r²SCAN+D3(BJ) predicts that skippenite (Bi2Se2Te) has a calculated band gap of 0.81 eV. When Bi2Se2Te (alloy, R-3m) is measured, the band gap is 0.25 eV (ARPES at 10-80 K).
PW91 gives a 2D slab of VSnS2Se2 a calculated band gap of 0.00 eV.
HSE06@PBE predicts that γ-silicon nitride (-0.75% biaxial strain in the (001) plane) has a calculated band gap of 4.74 eV. Experimentally, unstrained Si3N4 (cubic spinel, Fd-3m) has a band gap of 4.8 eV (powder, soft X-ray absorption and emission spectroscopy).
rSCAN gives ruthenium monosilicide (RuSi) (space group P6_3/mmc) (started as NiAs type) a calculated band gap of 0.00 eV. Experimentally, RuSi (P213) has a band gap of 0.26 eV (electrical transport).
HSE03 gives LaLuSc2O6 (space group I-42m) a calculated band gap of 4.63 eV.
HSE06 hybrid DFT gives MgCdF4 (space group Cmmm) (-1.5% biaxial strain in the (010) plane) a calculated band gap of 6.53 eV.
HSE06@PBE predicts that a 2D slab of lead(II) oxide (PbO) (+1% biaxial strain in its plane) has a calculated band gap of 3.77 eV.
GW (G0W0 from PBE) gives thortveitite-type zinc pyrovanadate (-3.6% uniaxial strain along [100]) a calculated band gap of 3.51 eV.
DFT (PBEsol) gives rock-salt zirconium nitride (+1% uniaxial strain along [110]) a calculated band gap of 0.00 eV. When unstrained ZrN (Fm-3m) is measured, the band gap is 0 eV (a metal, no gap).
DFT (PBE) gives BaSrRu2O6 (space group P4/mmm) a calculated band gap of 0.00 eV.
r2SCAN meta-GGA gives Al2AsSb (space group R3m) (-1.6% biaxial strain in the (0001) plane) a calculated band gap of 0.87 eV.
HSE06 hybrid DFT predicts that NaCsClI (space group P4/mmm) has a calculated band gap of 4.47 eV.
r2SCAN meta-GGA predicts that RuCoNiGe6 (space group P3m1) (+1.8% shear strain between [1-100] and [0001]) has a calculated band gap of 0.00 eV.
HSE06@PBE gives GaAlN2 (space group Pmn2_1) a calculated band gap of 4.28 eV.
DFT (PBEsol) predicts that α-cristobalite gallium phosphate (+1.6% uniaxial strain along [010]) has a calculated band gap of 4.54 eV. In experiments on unstrained GaPO4 (P3121), the band gap is 7.1 eV.
DFT (PBE) gives NbTiSiGe (space group Pmm2) a calculated band gap of 0.00 eV.
SCAN predicts that PbHg2ZnTe4 (space group Pmm2) (remark: doubtful: the gap is so narrow that the bands may be crossed or inverted) has a calculated band gap of 0.09 eV.
DFT (PBEsol) predicts that strontium magnesium tungstate (Sr2MgWO6) (space group I4/m) has a calculated band gap of 3.04 eV. Measurements on it find a band gap of 3.6 eV (powder, diffuse reflectance).
HSE06@PBE predicts that KLiNb2O6 (space group R3m) (+1.6% biaxial strain in the (0001) plane) has a calculated band gap of 3.88 eV.
r2SCAN meta-GGA gives Mn2IrPd (space group P4/mmm) a calculated band gap of 0.00 eV.
mBJ predicts that ScPb2TaO6 (space group Amm2) has a calculated band gap of 3.74 eV.
DFT (PBE) gives ReCrO4 (space group Immm) (+2.25% uniaxial strain along [001], other dimensions held) a calculated band gap of 0.00 eV.
DFT (PBEsol) predicts that ZrNb3 (space group Cmmm) (-2.4% biaxial strain in the (001) plane) has a calculated band gap of 0.00 eV. Experiment gives unstrained Zr0.25Nb0.75 (alloy) a band gap of 0 eV (metallic, no gap).
DFT (PBE) predicts that yttrium tantalate (YTaO4) (space group P-4m2) (at 3 GPa) has a calculated band gap of 2.41 eV. When YTaO4 (phase not stated) at ambient pressure is measured, the optical gap is 5.0 eV (luminescence excitation spectrum).
HSE06@PBE gives 2H-WSSe (-2% biaxial strain in the (0001) plane) a calculated band gap of 1.27 eV. Measurements on WSSe (P3m1) find an optical gap of 1.84 eV (film, 1 layer, photoluminescence band centre).
DFT-LDA predicts that iron (Fe) (space group I4/mmm) (+1.6% uniaxial strain along [100]) has a calculated band gap of 0.00 eV. In experiments on unstrained Fe (phase not stated), the band gap is 0 eV (a metal, no gap).
rSCAN predicts that ZnBe2N2 (space group P-3m1) has a calculated band gap of 3.78 eV.
LAK predicts that ZrTa3Nb4N8 (space group P3m1) (+1% biaxial strain in the (0001) plane, other dimensions held) has a calculated band gap of 0.00 eV.
PBE0@PBE predicts that Ge2SiN4 (space group Cc) (-4.5% biaxial strain in the (010) plane, other dimensions held) has a calculated band gap of 5.31 eV.
TPSS predicts that orthorhombic tridymite (silica) (space group C222_1) (+1.5% uniaxial strain along [100], other dimensions held) has a calculated band gap of 5.79 eV. In experiments on unstrained SiO2 (phase not stated), the band gap is 9.0 eV (indirect).
DFT-LDA gives TaMo5 (space group P2/m) a calculated band gap of 0.00 eV.
PBE0@PBE predicts that germanium nitride (Ge3N4) (space group I-43d) has a calculated band gap of 4.07 eV.